DFT results

PBE predicts that Cr3O2(BO3)2 (P-1, no. 2) has a calculated band gap of 0.1 eV.

r2SCANh predicts that Lu2Hf4O11 (Cm, no. 8) (no spin) has a calculated band gap of 5.7 eV.

Measurements on Ag2Se (P212121) find a band gap of 0.2 eV (polycrystal). HSE06 gives silver selenide (Fm-3m, no. 225) a calculated band gap of 0.0 eV.

HSE06 gives LiLuTe2 (P-3m1, no. 164) a calculated band gap of 1.7 eV.

r²SCAN predicts that KHg2TaF6 (Fm-3m, no. 225) has a calculated band gap of 3.6 eV.

Experimentally, KIO3 (P1) has an optical gap of 4.02 eV (single crystal, 298 K, optical absorption edge). DD-r2SCANH with spin-orbit coupling gives rhombohedral KIO3 (R3m) a calculated band gap of 4.6 eV.

Experimentally, NaSbSe2 (Fm-3m) has a band gap of 1.3 eV (298 K, approximate). r2SCANh gives NaSbSe2 (P-1, no. 2) a calculated band gap of 1.6 eV.

r2SCAN+rVV10 predicts that Cs2Bi2ZrSe6 (P-31m) has a calculated band gap of 1.7 eV.

HSE06 gives Ruddlesden–Popper LiLaTiO4 a calculated band gap of 4.0 eV.

HSE06+D3 gives SrBi3O4Cl3 (I4mm, no. 107) a calculated band gap of 1.9 eV.

r2SCAN+rVV10 predicts that Rb2ReCl6 (Fm-3m, no. 225) has a calculated band gap of 1.7 eV.

r²SCAN predicts that Li2Cu2In (P4_12_12, no. 92) has a calculated band gap of 0.0 eV.